Calculated properties

1. GeBi2Se2Te2, 2D form: LDA theoretical band gap 0.44 eV
2. HgCd2F6 [C2/c]: LDA (remark: doubtful) hole mass (harmonic mean over directions) 5.046 m_e
3. BiSbSe2Te [R3m]: PBE+D3(BJ) mean electron mass 0.12 m_e
4. ZrSnS3Se [P3m1], -3.6% biaxial strain in the (0001) plane, other dimensions held: MACE-MPA-0+D3(BJ) (machine-learned potential) energy relative to the unstrained cell 33.23 meV/atom, mean in-plane stress, positive in tension -6.976 GPa
5. Nb4CaSrSn2O12 [I4/mmm]: LDA volume 12.7 Å³/atom
6. Co4B3 [C2/c]: r2SCAN net moment 0.50 μB/atom
7. Ni2FeMn [C2/m]: PBE (remark: not the ground state) shortest distance from Mn to its first shell of neighbours 2.503 Å, longest distance from Mn to its first shell of neighbours 2.528 Å
8. LiNaC2 [Imm2]: PBE+D4 volume 15.3 Å³/atom
9. rocksalt InN, [001] axis strained uniaxially by +0.75%: LDA theoretical band gap 0.22 eV; vs experimental value: unstrained InN (P63mc): band gap = 0.7 eV (300 K, direct)
10. Mg2NaKAs2 [P4mm], (100) biaxial strain, ε = -1.5%: PBEsol lattice constant c 7.353 Å, density 2.993 g/cm³, mean distance to the nearest neighbour 2.842 Å, shortest distance from Mg to its first shell of neighbours 2.667 Å, longest distance from Mg to its first shell of neighbours 2.705 Å, strain normal to the (100) plane 0.587 %
11. Co2Pd3Si10 [I4/mmm]: PBE theoretical band gap 0.00 eV
12. VN [P6_3/mmc]: r2SCAN volume 8.6 Å³/atom; vs experimental value: VN (Fm-3m): volume = 8.82 Å³/atom (293 K, diffraction)
13. NbW2C2N [P3m1], +2% biaxial strain in the (0001) plane: PET-OMat-S (machine-learned potential) energy relative to the unstrained cell 20.28 meV/atom, mean in-plane stress, positive in tension 14.47 GPa
14. MnLu3O6 [Cmc2_1]: PBE+U largest spin moment on one atom 3.800 μB
15. MgPbSn2O6 [P4/mmm]: PBEsol density 7.164 g/cm³, mean distance to the nearest neighbour 2.169 Å, lattice constant a 4.032 Å, lattice constant c 8.054 Å, mean distance from the Mg site to its 12 nearest neighbours 2.803 Å
16. Co3Ir [P-6m2], (0001) biaxial strain, ε = -1%: PBE density of states within about 0.2 eV of the Fermi level 1.192 states/eV per atom, mean Fermi velocity 2.714 10⁵ m/s, spin polarisation near the Fermi level -4.54 %, largest spin moment on one atom 1.722 μB
17. Ge3N4 [I-43d], (111) biaxial strain, ε = -0.75%: PBE0@PBE theoretical smallest direct gap 4.213 eV
18. BiPbMnBa [Imm2]: PBE energy of formation -0.22 eV/atom
19. Bi3InGa2 [P-3m1]: PET-OMat-S (machine-learned potential) elastic constant C44 7.15 GPa
20. SnGeSi2O8 [Imm2]: PBE theoretical band gap 1.99 eV
21. ZnSn5O6 [Pmm2], [010] axis strained uniaxially by -1%: PBE+D3(BJ) (remark: doubtful: the gap is so narrow that the bands may be crossed or inverted) theoretical smallest direct gap 1.395 eV
22. InAlPSb [R3m]: r2SCAN (remark: without LO-TO splitting) top optical phonon 415 cm-1
23. NiTlSb2 [P-4m2]: SevenNet-l3i5 (machine-learned potential) volume 29.1 Å³/atom
24. MoNb [Cmmm], pressure: 16 GPa: r2SCAN density of states within about 0.2 eV of the Fermi level 0.546 states/eV per atom, mean Fermi velocity 8.567 10⁵ m/s
25. CoNi2B3 [Amm2]: MACE-MPA-0 (machine-learned potential) energy of formation -0.28 eV/atom
26. hedenbergite (FeCaSi2O6): r2SCAN volume 11.2 Å³/atom; vs experimental value: volume = 11.25 Å³/atom (diffraction)
27. BiSbTe3, 2D form: r2SCAN+D4 theoretical band gap 1.02 eV
28. Nb2MgLi2O7 [I4/mmm]: LDA hole mass (harmonic mean over directions) 1.843 m_e
29. HgTe [F-43m]: PBE+D3(BJ) volume 35.7 Å³/atom; vs experimental value: volume = 34.01 Å³/atom (diffraction)
30. Ta3CN2 [R32]: PBE density of states within about 0.2 eV of the Fermi level 0.441 states/eV per atom
31. SiGe [Cm], pressure: 0.5 GPa: MACE-MPA-0 (machine-learned potential) (remark: without LO-TO splitting) top optical phonon 406 cm-1; vs experimental value: Si0.5Ge0.5 (diamond-type random alloy, Fd-3m): highest zone-centre phonon = 490 cm⁻¹ (film, 300 K, Raman scattering)
32. SnCu3 [Pmmn]: PBE+SOC density of states within about 0.2 eV of the Fermi level 0.284 states/eV per atom